crystal, space group, case, theory, remark, result, measured
Ag4Cu(001) slab, "Cmcm, orthorhombic", film thickness 4.0 Å, DFT-r2SCAN, -, mean nearest-neighbour distance 2.653 angstrom; slab thickness d between the centres of the outermost atoms 2.268 angstrom; minimum nearest-neighbour distance 2.419 angstrom, -
γ-GeSe, P63mc, -, DFT-HSE06, -, computed largest energy gap near the Fermi level 0.279 eV; computed energy of the lowest unoccupied state relative to the highest occupied state 0.279 eV, "GeSe (P63mc): optical gap 0.5 eV (nanostructure, doped, 295 K, synchrotron FTIR absorbance)"
PdNb2Te6, "C2/m, monoclinic", -, r²SCAN+D3(BJ), -, DOS within ~0.2 eV of EF 0.279 states/eV per atom, -
AuGaS2, Cc, -, r²SCAN+D3(BJ)-ATM+SOC, -, conduction-band effective mass 0.46 m0, -
D022 NbAl3, -, "Zr substituting for Al (site 1 of 2), 1/27 substitution", DFT-PBEsol, -, DOS within ~0.4 eV of EF 0.218 states/eV per atom, -
TiRh2Al, "I4/mmm, tetragonal", "neutral Ti on the Al site, supercell of 32 atoms", DFT-r2SCAN, -, DOS within ~0.4 eV of EF 0.531 states/eV per atom, -
Zr2MnZn, P4/mmm, "neutral Mn vacancy, 32-atom cell, from the pure elements", BLYP, doubtful: it includes the strain energy of another functional's geometry, formation energy 0.72 eV, -
SrAu4Sn, "F-43m, cubic", "K substituting for Sr, 1/4 substitution", DFT-PBEsol, -, computed energy of the lowest unoccupied state relative to the highest occupied state 0.000 eV, -
MgSeO4, "I-4, tetragonal", "vanadium substituting for Se, 1/8 substitution", TASK, -, net spin magnetisation per cell 0.987 μB; maximum site-projected spin moment 0.261 μB, -
Ba3Si2As4, C2/c, "(001) surface, 6.5 Å film", DFT-r2SCAN, -, surface energy γ 0.38 J/m^2, -
La2InGe, "Amm2, orthorhombic", -, DFT-PBEsol, -, volume per atom 28.7 Å³/atom, -
Ga3AlNAs3, "Pmm2, orthorhombic", "Cd substituting for Ga (site 3 of 3), 1/12 substitution", DFT (LDA), -, computed energy of the lowest unoccupied state relative to the highest occupied state 0.000 eV, -
Ag2GeS3, "Cc, monoclinic", -, DFT-r2SCAN, -, heat of formation -0.31 eV atom⁻¹, "Ag2GeS3 (Cmc21): formation enthalpy -198 kJ/mol (298 K, EMF)"
Pt2Cu3Zn3, Pmmm, "neutral Zn vacancy (site 2 of 3), 32-atom cell, from the pure elements", DFT-r2SCAN, -, formation energy 1.06 eV, -
Ag2HgSiS3Te, "Cm, monoclinic", -, DFT-PBEsol, -, bulk modulus B0 48 GPa, -
LiRaFeF6, "P312, trigonal", "neutral Ra self-interstitial, 27-atom cell, μi = μi(pure element)", DFT-PBEsol, -, formation energy -2.46 eV, -
TaTi5Fe2, "P-4m2, tetragonal", -, HISS, doubtful: it relaxed to a cell whose proportions differ from the given one's by over 8%, DOS within ~0.4 eV of EF 0.804 states/eV per atom; excess enthalpy over a mechanical mixture of Pm-3n Ta3Fe and Pm-3n Ti3Fe -40.3 meV atom⁻¹, -
Co5Ni2Ge4, "P3m1, trigonal", -, optPBE-vdW, -, DOS within ~0.4 eV of EF 0.912 states/eV per atom; spin polarisation of the electronic states near the Fermi level -27.12 %; maximum site-projected spin moment 1.269 μB, -
Li4BaAs2, "R-3m, rhombohedral", -, DFT-r2SCAN, -, conduction-band effective mass 0.44 m0, -
MgSnBi2(110) slab, "I-42d, tetragonal", film thickness 11.9 Å, HSEsol, -, computed electronic band gap 0.52 eV, -
ZrTa3V8, "P3m1, trigonal", "neutral vanadium vacancy (site 3 of 4), supercell of 36 atoms", DFT-HSE06, -, DOS within ~0.4 eV of EF 0.818 states/eV per atom, -
Pd2NiTe2, Ibam, "(010) surface, 22.5 Å film", r²SCAN+rVV10, -, DOS within ~0.2 eV of EF 0.542 states/eV per atom, -
BaMgAu2Zn, "I-4m2, tetragonal", -, PET-OMAD-S (machine-learned potential), -, volume per atom 23.1 Å³/atom, -
Ge3N4, "I4_1/amd, tetragonal", "Bi substituting for Ge (4-fold site), 1/12 substitution", mBJ, doubtful, computed largest energy gap near the Fermi level 0.883 eV, -